First-principles data

cesium metaniobate (space group #99) / DFT (PBE) / energy of formation -2.48 eV/atom
hexagonal lanthanum sesquioxide, pressure: 3 GPa / DFT (PBE) / volume 16.2 Å³/atom; vs expt.: La2O3 (Ia-3) at ambient pressure: volume 18.62 Å³/atom (diffraction)